Calculated properties

CuPN2 in I-42d, no. 122, +2.25% strain applied along the [110] axis by DFT-PBEsol (remark: without LO-TO splitting) -> ω_max(Γ) 977 cm⁻¹
dilithium oxide (Li2O) in Pnma, no. 62 by DFT-PBEsol (remark: without LO-TO splitting) -> ω_max(Γ) 670 cm⁻¹; vs observed: Li2O (antifluorite, Fm-3m): highest zone-centre phonon 520 cm⁻¹ (powder, Raman spectroscopy)
YAP (yttrium monoaluminate) by r2SCAN+D3(BJ) (remark: without LO-TO splitting) -> ω_max(Γ) 748 cm⁻¹
TaNbPt2Pd8 in C2/m, +1.5% uniaxial strain along [100] by CHGNet 0.3.0 (machine-learned potential) (remark: without LO-TO splitting) -> ω_max(Γ) 146 cm⁻¹
Zr3SiSe in Cmcm, no. 63 by DFT-PBEsol (remark: without LO-TO splitting) -> ω_max(Γ) 358 cm⁻¹
YbNi2Si2 in I4/mmm, -1.5% biaxial strain in the (100) plane by MACE-MPA-0 (machine-learned potential) (remark: without LO-TO splitting) -> ω_max(Γ) 362 cm⁻¹
Sc3AlO in Pm-3m by MACE-MPA-0 (machine-learned potential) (remark: without LO-TO splitting) -> ω_max(Γ) 426 cm⁻¹
MoTaV2Ge2 in P4mm, no. 99 by DFT-PBEsol (remark: without LO-TO splitting) -> ω_max(Γ) 323 cm⁻¹
BaB2SiO6 in R-3 by DFT (r2SCAN) (remark: without LO-TO splitting) -> ω_max(Γ) 1251 cm⁻¹
Sc3SeO2 in Immm, no. 71 by DFT-PBEsol (remark: without LO-TO splitting) -> ω_max(Γ) 416 cm⁻¹
RuGa2 in Fddd, no. 70, at p = 3 GPa by DFT (r2SCAN) (remark: without LO-TO splitting) -> ω_max(Γ) 300 cm⁻¹
MgPbSe2 in Pmn21 by hybrid DFT (HSE06) (remark: without LO-TO splitting) -> ω_max(Γ) 252 cm⁻¹
PbGeSiN4 in Imma, no. 74 by DFT-PBEsol (remark: without LO-TO splitting) -> ω_max(Γ) 771 cm⁻¹
barium indium oxide (Ba2In2O5) in P21/c, no. 14 by MACE-MPA-0+D3(BJ) (machine-learned potential) (remark: without LO-TO splitting) -> ω_max(Γ) 770 cm⁻¹
NaCaAt3 in P63/mmc, no. 194, at p = 3 GPa by DFT (r2SCAN) (remark: without LO-TO splitting) -> ω_max(Γ) 274 cm⁻¹
NiWF6 in R-3, no. 148 by DFT (LDA) (remark: without LO-TO splitting) -> ω_max(Γ) 611 cm⁻¹
CuAu-I ordered InGaAs2 in P-4m2, no. 115, +2% strain applied along the [001] axis by PET-OMat-S+D3(BJ) (machine-learned potential) (remark: without LO-TO splitting) -> ω_max(Γ) 239 cm⁻¹
TiAgInSn in Pmmm, no. 47 by DFT-PBEsol (remark: without LO-TO splitting) -> ω_max(Γ) 221 cm⁻¹
NiMgGa in Amm2, no. 38 by DFT (r2SCAN) (remark: without LO-TO splitting) -> ω_max(Γ) 357 cm⁻¹
NaInZrSe3 in P21/m, no. 11 by DFT-PBEsol (remark: without LO-TO splitting) -> ω_max(Γ) 232 cm⁻¹
lithium aluminium oxide (LiAlO2) in I-42d, no. 122 by DFT-PBEsol (remark: without LO-TO splitting) -> ω_max(Γ) 751 cm⁻¹
Mg5STe4 in I-4m2, no. 119 by DFT-PBEsol (remark: without LO-TO splitting) -> ω_max(Γ) 306 cm⁻¹
CdHg5Te6 in P3m1, +0.8% uniaxial strain along [0001] by DFT (r2SCAN) (remark: without LO-TO splitting) -> ω_max(Γ) 145 cm⁻¹
Sr4ZnIn in P4/mmm, no. 123, -2.4% strain applied along the [001] axis by SevenNet-0 (machine-learned potential) (remark: without LO-TO splitting) -> ω_max(Γ) 97 cm⁻¹
barium hexafluoroiridate(IV) (BaIrF6) in R-3m, no. 166, (11-20) in-plane biaxial strain of +0.75% by DFT (r2SCAN) (remark: doubtful: the cells may be in different spin or electronic states, so their differences needn't come from the stated change; without LO-TO splitting) -> ω_max(Γ) 623 cm⁻¹
ZrIrCuAl in F-43m by HSE12s (remark: without LO-TO splitting) -> ω_max(Γ) 266 cm⁻¹
PtCo4Pd in P2/m, no. 10, fixed MnCo4Pd cell by PET-OMat-S (machine-learned potential) (remark: without LO-TO splitting) -> ω_max(Γ) 299 cm⁻¹
B2 AuMg in Pm-3m by MACE-MPA-0 (machine-learned potential) (remark: without LO-TO splitting) -> ω_max(Γ) 184 cm⁻¹
Ba2Al2O5 in C2/m, no. 12 by SevenNet-l3i5 (machine-learned potential) (remark: without LO-TO splitting) -> ω_max(Γ) 705 cm⁻¹
Ba4Se3Te in I4/mmm, no. 139, +1% strain applied along the [110] axis by DFT (r2SCAN) (remark: without LO-TO splitting) -> ω_max(Γ) 129 cm⁻¹
Hg3ZnS2Te2 in Pmm2, no. 25, (001) in-plane biaxial strain of +1.2% by DFT (r2SCAN) (remark: without LO-TO splitting) -> ω_max(Γ) 246 cm⁻¹
LaCu2Al in R-3m, no. 166 by PET-MAD-S 1.6 (machine-learned potential) (remark: without LO-TO splitting) -> ω_max(Γ) 305 cm⁻¹